- dihafnium sulfide in P63/mmc: SevenNet-l3i5 (machine-learned potential) cell volume per atom 20 Å³ per atom
- V2Nb2CN3 in P3m1: PET-MAD-S 1.6 (machine-learned potential) compression modulus 287 GPa
- GaAgI4 in I-4: SOGGA ΔE_f -0.6 eV/atom
- Ga3SrBa2 in P-1: PET-OMAD-S (machine-learned potential) aggregate shear-wave velocity V_S 1.710 km/s, Debye temperature Θ_D from the average sound velocity 170.7 K
- Sn2Sc in Cmcm: DFT-PBEsol ΔE_f -0.6 eV/atom
- Ag4Al3 in Immm, +1% biaxial strain in the (001) plane: DFT-PBEsol DOS within ~0.2 eV of E_F 0.280 states/eV per atom, strain energy 1.488 meV atom⁻¹, ⟨σ_∥⟩ (tension positive) 1.471 GPa
- LaSeCl in Pmmn: r2SCAN+rVV10+SOC harmonic mean of the directional hole effective masses 0.686 m₀
- Zr2NbSi2 in P4/mbm: DFT-r2SCAN phonon resistivity ρ_ph perpendicular to c at room temperature 13.89 μΩ·cm, phonon-limited resistivity along the c axis at room temperature 15.48 μΩ·cm, electron-phonon interaction constant lambda 0.172, average distance an electron travels between collisions at room temperature 14.02 nm
- ordered Ba0.25Ca0.75Te in Pm-3m: MACE-MPA-0 (machine-learned potential) polycrystalline P-wave velocity 3.837 km/s, aggregate shear-wave velocity V_S 2.248 km/s, Debye temperature Θ_D from the average sound velocity 224.1 K
- AlAuS2 in C2/c, (001) in-plane biaxial strain of -1.5%: PBEsol+D3 strain energy 3.527 meV atom⁻¹, ⟨σ_∥⟩ (tension positive) -1.954 GPa
- MoTa5Ti2 in I4/mmm: PET-OMAD-S (machine-learned potential) Hill-averaged shear modulus G_H 27.09 GPa, E_Hill 77.02 GPa, single-crystal elastic constant C11 193.3 GPa, single-crystal elastic constant C12 149.7 GPa, single-crystal elastic constant C13 146.5 GPa, single-crystal elastic constant C33 197.5 GPa
- BaBiO2I in I4mm: DFT-r2SCAN cell volume per atom 25 Å³ per atom [experiment: BaBiO2I (Cmcm): volume 24.69 Å³/atom (diffraction)]
- Al5NiLa3 in P-62m: DFT (LDA) cell volume per atom 22 Å³ per atom
- ScAuGe in F-43m, +0.8% uniaxial strain along [111]: DFT-r2SCAN strain energy 0.565 meV atom⁻¹, applied uniaxial stress (σ > 0 for tension) 1.230 GPa
- LaEr2NC2 in P-3m1: MACE-MPA-0 (machine-learned potential) ΔE_f -0.5 eV/atom
- ordered BeS0.2Te0.8 in R3m, (10-10) in-plane biaxial strain of -1%: DFT-HSE06 (remark: without LO-TO splitting) highest optical phonon frequency at Γ 611 cm^-1
- Bi2MgO4 in C2/m: MACE-MPA-0 (machine-learned potential) cell volume per atom 16 Å³ per atom
- Ga4In3P6As in R3m, (0001) in-plane biaxial strain of -3%: DFT-HSE06 a 3.896 Å, unit-cell parameter c 70.20 Å, ρ 4.772 g/cm3, average nearest-neighbour interatomic distance 2.396 Å, shortest As–neighbor distance in the first coordination shell 2.416 Å, largest As–ligand distance in the first coordination shell 2.622 Å
- KRhO2 in P-3m1: MACE-MPA-0 (machine-learned potential) ΔE_f -1.1 eV/atom
- AgTi2B2 in Cmmm: DFT-PBEsol DOS within ~0.2 eV of E_F 0.475 states/eV per atom
- AlNi2Ge in P4/mmm: DFT-r2SCAN cell volume per atom 12 Å³ per atom
- ordered Cd0.75Mg0.25S0.25Te0.75 in P3m1: PET-MAD-S 1.6+D3(BJ) (machine-learned potential) ΔE_f -0.7 eV/atom
- SnMn3As in P-4m2: DFT-PBEsol DOS within ~0.4 eV of E_F 0.703 states/eV per atom, highest zone-center phonon frequency of the computed cell 318.3 cm^-1, maximum local spin moment 3.406 μ_B
- SnZrY in P4/nmm: DFT-r2SCAN ρ 6.285 g/cm3, average nearest-neighbour interatomic distance 3.117 Å, a 4.380 Å, unit-cell parameter c 8.232 Å, average of the 9 shortest interatomic distances from the Sn site 3.140 Å